DFT results

1. Sr₁₆Bi₈Sc₇RhO₄₈ (111) surface (space group P1̄): r²SCAN (remark: may be polar) surface energy per unit area 1.2 J/m^2
2. Zr2Co2Ga3Al7 (space group Pmm2): r²SCAN bulk modulus 121 GPa
3. AlNb₈B₇O₃₂ (space group I4̄2m): r²SCANh theoretical band-gap energy 4.0 eV
4. MgRh₂Ga (space group P6₃/mmc): r²SCAN theoretical band-gap energy 0.0 eV
5. Ti₃Ni₄Si₄ (space group Immm): r²SCAN total magnetic moment per atom 0.0 μB per atom
6. ZnSc₂Se₄ (space group P6₃mc), neutral Se vacancy, Se-rich conditions: r²SCAN+rVV10 formation enthalpy 3.4 eV
7. Ra6AgS5 (space group P21/m): r²SCAN+rVV10 total magnetic moment per atom 0.0 μB per atom
8. orthorhombic CsPbCl3 (space group Pnma): DD-r²SCANH with spin-orbit coupling theoretical band-gap energy 3.0 eV
9. MgHg2CdGe2Si2P8 (space group P-4): G0W0 with spin-orbit coupling theoretical band-gap energy 2.0 eV
10. MnF2 (space group Fm-3m): r²SCAN atomic volume 11 Å³ per atom; vs measured: MnF2 (P42/mnm): volume 13.10 Å³/atom (diffraction)
11. La₄Mg₆IrSn₆ (space group Im3̄m): r²SCAN atomic volume 25 Å³ per atom
12. rock-salt HfC (space group Fm3̄m): PBEsol total magnetic moment per atom 0.0 μB per atom
13. Mg₄Se₃S (space group P6̄m2): HSE06 theoretical band-gap energy 3.5 eV
14. CsKAgPO₄ (space group Pnma): HSE06 theoretical smallest direct band-gap energy Eg,dir 3.96 eV
15. Li₃Mg₂Zn₇In₃Se₂S₁₃ (space group P1): r²SCAN total magnetic moment per atom 0.0 μB per atom
16. La₂Ni₃PdSb₄ (space group Pccm): r²SCAN total magnetic moment per atom 0.0 μB per atom
17. BaSrPdTiO₆ (space group F4̄3m): r²SCAN+rVV10 total magnetic moment per atom 0.0 μB per atom
18. NaY₂S₃ (0001) surface (space group P6₃/mmc): r²SCAN E_vac − EF 1.6 eV
19. Rh₂Au₂Zn₃ (001) surface (space group I4/mmm): RPBE OH adsorption energy (RPBE) 0.93 eV
20. garnet-type Sr₃Cr₂Ge₃O₁₂: r²SCAN+rVV10 crystal density 5.25 g/cm^3, energy above the convex hull of competing phases -12 meV/atom, cohesive energy (E_coh) 5.55 eV/atom
21. WCrGe (001) surface (space group I4/mmm), slab: large: RPBE CO adsorption energy (RPBE) -0.01 eV
22. Ti₂MoTe₂S₄ (0001) surface (space group R3̄m): r²SCAN+rVV10 E_vac − EF 5.8 eV
23. Cs₃Co₂NbN₄ (space group P1̄): r²SCAN modulus of rigidity (G) 14 GPa, E 39 GPa
24. Zn₃BeTe₄ (space group P4̄3m): r²SCAN+rVV10 atomic volume 27 Å³ per atom